{"compound": "tetragonal Ni₂CuAl", "space_group": "No. 119", "lab value": "Ni2CuAl (alloy, Pm-3m): formation enthalpy = -155.6 kJ/mol, or -0.4032 eV/atom (high-temperature direct reaction calorimetry)", "method": "r2SCAN+rVV10", "formation energy per atom [eV atom⁻¹]": -0.31}